Calculated properties

AlGaAsSb (No. 24)
functional: DFT-LDA
reciprocal of the direction-averaged inverse hole effective mass: 0.131 m₀
Voigt–Reuss–Hill shear modulus: 38.07 GPa
Young's modulus (Voigt–Reuss–Hill average): 95.36 GPa
Poisson's ratio from the Hill-averaged bulk and shear moduli: 0.252
empirically predicted hardness H_V: 5.749 GPa

Ga2InN3 (No. 119), +1% uniaxial strain along [001]
functional: DFT (PBE)
conduction-band effective mass: 0.06 m₀

2H-Si0.5Ge0.5, +2.4% uniaxial strain along [11-20], other dimensions held
functional: PET-OMAD-S (machine-learned potential)
strain energy: 4.965 meV/atom
σ (uniaxial, tension positive): 3.109 GPa

NbBiK2O6 (No. 123)
functional: revTPSS
remark: doubtful
N(E) within ~0.2 eV of E_F: 0.122 states/eV per atom

ordered Hf0.5Ti0.5O2 (No. 4)
functional: HSE06 hybrid DFT
calculated VBM–CBM gap: 4.0 eV
expt.: Hf0.5Ti0.5O2 (orthorhombic, Pbcn): optical gap = 3.42 eV (film, annealed, indirect allowed transition, XPS Hf:Ti 0.38:0.62, optical absorption)

4H-zinc monosulfide (No. 186)
functional: PET-OMAD-S (machine-learned potential)
energy relative to the R3m (form 1) phase: 0.70 meV/atom

Bi2Ga2Cd (No. 65)
functional: r²SCAN+D3(BJ)
enthalpy of formation: 0.2 eV per atom

hexagonal-diamond germanium (No. 194), +3.6% biaxial strain in the (0001) plane
functional: GFN1-xTB (tight binding)
frequency of the lowest Γ-point optical mode (negative values denote imaginary frequencies): 52.39 cm⁻¹

AlGaNP (No. 160), at 2.5 GPa
functional: PBE0
calculated direct gap E_g,dir: 0.918 eV

Cs4RhCuC4 (P-3m1), +4.5% biaxial strain in the (11-20) plane
functional: vdW-DF
calculated direct gap E_g,dir: 0.895 eV

ordered InTe0.5S0.5 (No. 166), at 0.5 GPa
functional: DFT (PBEsol)
V/N: 25 A^3/atom

WMo2Si6 (C222), +1% biaxial strain in the (010) plane
functional: DFT (PBEsol)
V/N: 13 A^3/atom

Mg2HfGeO6 (R3)
functional: vdW-DF-cx
calculated VBM–CBM gap: 3.8 eV

Zr2HfN3 (No. 164)
functional: PET-OMat-S (machine-learned potential)
enthalpy of formation: -1.8 eV per atom

CuAu-I ordered In0.5Ga0.5As
functional: PET-OMat-S (machine-learned potential)
Voigt–Reuss–Hill shear modulus: 28.83 GPa
Young's modulus (Voigt–Reuss–Hill average): 72.93 GPa
elastic stiffness coefficient c11: 96.44 GPa
elastic stiffness coefficient c12: 20.07 GPa
elastic stiffness coefficient c13: 38.33 GPa
elastic stiffness coefficient c33: 79.35 GPa

SnTiReTe6 (Cm)
functional: PET-OMat-S (machine-learned potential)
remark: without LO-TO splitting
highest Γ-point phonon frequency: 274 cm⁻¹

fluorite-type cobalt disilicide (No. 225)
functional: DFT (PBE)
total DOS at the Fermi energy: 0.353 states/eV per atom
average Fermi velocity: 7.373 10⁵ m/s

Ge2SbVO6 (No. 38)
functional: DFT (PBE)
frequency of the lowest Γ-point optical mode (negative values denote imaginary frequencies): -163.1 cm⁻¹

Mg2SiGeO6 (No. 8)
functional: DFT (PBE)
conduction-band effective mass: 0.37 m₀

InB6P2Sb5 (No. 160)
functional: MACE-MPA-0 (machine-learned potential)
remark: without LO-TO splitting
highest Γ-point phonon frequency: 572 cm⁻¹

ZrAl2BaO6 (No. 123), at 2.5 GPa
functional: DFT (PBE)
V/N: 11 A^3/atom

ZrC (zirconium(IV) carbide) (No. 186), started as P63mc (form 1)
functional: DFT (PBEsol)
V/N: 16 A^3/atom
expt.: ZrC (Fm-3m): volume = 12.98 Å³/atom (298 K, diffraction)

Ni2Co3Mn3N2 (No. 47)
functional: PET-OMat-S (machine-learned potential)
remark: without LO-TO splitting
highest Γ-point phonon frequency: 687 cm⁻¹

RuCuAl4 (Cmmm), -1% biaxial strain in the (100) plane
functional: DFT-LDA
N(E) within ~0.2 eV of E_F: 0.320 states/eV per atom
strain energy: 2.262 meV/atom
direction-averaged in-plane stress σ_ip (positive for tension): -2.618 GPa